First-principles data

sodium trichloromercurate (space group #221)
functional: r2SCAN meta-GGA
density of states within about 0.2 eV of the Fermi energy: 0.035 states/eV per atom

W$_2$MoGe$_3$Si$_3$ (space group #8), [001] axis strained uniaxially by +0.75%
functional: GGA-PBEsol
density of states within about 0.2 eV of the Fermi energy: 0.152 states/eV per atom
E$_{strain}$: 1.027 meV/atom
axial stress under uniaxial loading (tensile positive): 3.135 GPa

KTi2CP (space group P4mm), (110) biaxial strain, ε = -1.5%
functional: GGA-PBEsol
remark: doubtful
density of states within about 0.2 eV of the Fermi energy: 0.325 states/eV per atom

PtPdSi2 (space group Pmc21), +1% uniaxial strain along [001]
functional: rev-vdW-DF2
density of states within about 0.2 eV of the Fermi energy: 0.247 states/eV per atom
E$_{strain}$: 0.850 meV/atom
axial stress under uniaxial loading (tensile positive): 1.769 GPa

MoSiAs (space group P4/nmm)
functional: r2SCAN meta-GGA
density of states within about 0.2 eV of the Fermi energy: 0.537 states/eV per atom

Fe$_4$RhCo$_3$ (space group #123), external pressure of 3 GPa
functional: optB86b-vdW
density of states within about 0.2 eV of the Fermi energy: 0.877 states/eV per atom
spin polarization ratio near the Fermi energy: -63.95 %
largest on-site spin moment: 2.763 μ_B

TiBiO$_3$ (space group #221)
functional: GGA-PBEsol
density of states within about 0.2 eV of the Fermi energy: 0.480 states/eV per atom
Hill shear modulus: 46.67 GPa
aggregate Young's modulus Y (VRH): 129.7 GPa
elastic stiffness coefficient c$_{11}$: 311.3 GPa
elastic stiffness coefficient c$_{12}$: 136.2 GPa
elastic stiffness coefficient c$_{44}$: 29.78 GPa

Pb2SbTaO6 (space group P4/mmm), at 8 GPa
functional: GGA-PBE
density of states within about 0.2 eV of the Fermi energy: 0.202 states/eV per atom

Co5Pd (space group R32)
functional: GGA-PBEsol
density of states within about 0.2 eV of the Fermi energy: 0.882 states/eV per atom
spin polarization ratio near the Fermi energy: -67.24 %
largest on-site spin moment: 1.700 μ_B

BaYMn$_2$O$_5$ (space group #123), [001] axis strained uniaxially by -1.2%
functional: BLYP
remark: not the ground state
density of states within about 0.2 eV of the Fermi energy: 0.306 states/eV per atom
spin polarization ratio near the Fermi energy: -0.97 %
largest on-site spin moment: 3.380 μ_B
measured: unstrained BaYMn2O5 (P4/nmm): ordered moment 3.91 μB (for Mn, powder neutron diffraction)

TiPtNi$_2$Si$_4$ (space group #6)
functional: DFT-LDA
remark: doubtful: the average over energy may be far from the value at the Fermi level itself, and can even change the other way
density of states within about 0.2 eV of the Fermi energy: 0.581 states/eV per atom

β-titanium
functional: GGA-PBE
density of states within about 0.2 eV of the Fermi energy: 2.305 states/eV per atom
average band velocity magnitude at E$_F$: 2.974 10⁵ m/s